Within r2SCAN, tetragonal Ni4ZnAl3 (space group P4/mmm, #123) is found to have a resistivity at 300 K of 6.8 μΩ cm.
Within r2SCAN, rock-salt niobium carbide ((110) biaxial strain, ε = +1%) (remark: doubtful) is found to have a resistivity at 300 K of 27.2 μΩ cm. Measurements on unstrained NbC (cubic (A1), Fm-3m) find a resistivity of 35 μΩ cm.
Within PBEsol, Nb2InC (space group R-3m) is found to have a resistivity at 300 K of 22.3 μΩ cm.
cubic HfZrAl4 (space group F-43m, #216) was studied in PBEsol (remark: doubtful), where its resistivity at 300 K equals 34.2 μΩ cm.
tetragonal LuY2Cu (space group P4/mmm, #123) (using the LaY2Cu cell parameters) was studied in r2SCAN, where its resistivity at 300 K equals 99.5 μΩ cm.
trigonal AgIr2Sn2 (space group P-3m1, #164) was studied in PBEsol, where its resistivity at 300 K equals 15.4 μΩ cm.
Zr2AgCu (space group P4mm) (on the lattice of Ti2AgCu) was studied in r2SCAN, where its resistivity at 300 K equals 12.3 μΩ cm.
Within PBEsol, Sc2Ir3Zn (space group P-3m1) is found to have a resistivity at 300 K of 4.6 μΩ cm.
trigonal Pd3InCu2 (space group P-3m1, #164) was studied in PBEsol, where its resistivity at 300 K equals 7.2 μΩ cm.
Within r2SCAN, tetragonal NbPdGa (space group I4mm, #107) is found to have a resistivity at 300 K of 15.2 μΩ cm.
orthorhombic Ti2GaAl3 (space group Cmmm, #65) was studied in r2SCAN, where its resistivity at 300 K equals 15.8 μΩ cm.
Within r2SCAN, V3WGa2C2 (space group P3m1) is found to have a resistivity at 300 K of 22.1 μΩ cm.
CuAl2-type Ta2Ni (space group I4/mcm, #140) was studied in r2SCAN, where its resistivity at 300 K equals 40.9 μΩ cm.
orthorhombic Ir2Ru (space group Immm, #71) was studied in r2SCAN, where its resistivity at 300 K equals 7.2 μΩ cm.
Within r2SCAN, D03 Mg3Y (space group Fm-3m, #225) is found to have a resistivity at 300 K of 13.6 μΩ cm.
orthorhombic ZrAuZnSn (space group Pmmm, #47) was studied in PBEsol, where its resistivity at 300 K equals 20.7 μΩ cm.
tetragonal RhIr4Al5 (space group P4/mmm, #123) was studied in PBEsol, where its resistivity at 300 K equals 4.3 μΩ cm.
orthorhombic Ti3Ru4Ta (space group Pmmm, #47) was studied in PBEsol, where its resistivity at 300 K equals 12.2 μΩ cm.
Within PBEsol, orthorhombic Al5Ga (space group Cmmm, #65) is found to have a resistivity at 300 K of 3.6 μΩ cm.
Within PBEsol, orthorhombic NbCu2 (space group Immm, #71) (using the NbPd2 cell parameters) is found to have a resistivity at 300 K of 40.7 μΩ cm.
Within r2SCAN, rhombohedral CaLuTeSe (space group R3m, #160) is found to have a resistivity at 300 K of 37.5 μΩ cm.
Within r2SCAN, LiCu2Si (space group Fm-3m) is found to have a resistivity at 300 K of 5.4 μΩ cm.
Within r2SCAN, orthorhombic NbWCN (space group Pmn21, #31) (remark: doubtful) is found to have a resistivity at 300 K of 22.1 μΩ cm.
Within r2SCAN, TiVW2N4 (space group Pmm2) is found to have a resistivity at 300 K of 44.9 μΩ cm.
Within PBEsol, HfGe2 (space group Fddd) is found to have a resistivity at 300 K of 13.5 μΩ cm. In the lab, HfGe2 (Cmcm) shows a resistivity of 170 μΩ cm (polycrystal, 293 K, four-probe).
orthorhombic HfNb3C4 (space group Cmmm, #65) was studied in PBEsol, where its resistivity at 300 K equals 21.7 μΩ cm.
Within r2SCAN, cubic NiAu7 (space group Fm-3m, #225) is found to have a resistivity at 300 K of 4.9 μΩ cm.
Within r2SCAN, hexagonal Ti3CuN (space group P63/mmc, #194) (using the Ti3AuN cell parameters) (remark: doubtful) is found to have a resistivity at 300 K of 90.1 μΩ cm.
V6AlGe (space group Amm2) was studied in PBEsol, where its resistivity at 300 K equals 79.2 μΩ cm.
ZrW2Mo2C5 (space group P3m1) (on the lattice of TaW2Mo2C5) was studied in PBEsol, where its resistivity at 300 K equals 21.8 μΩ cm.
Ta2W3Ti2 (space group R-3m) was studied in PBEsol, where its resistivity at 300 K equals 27.6 μΩ cm.
hexagonal Ta4AuC2As (space group P-6m2, #187) was studied in r2SCAN, where its resistivity at 300 K equals 29.9 μΩ cm.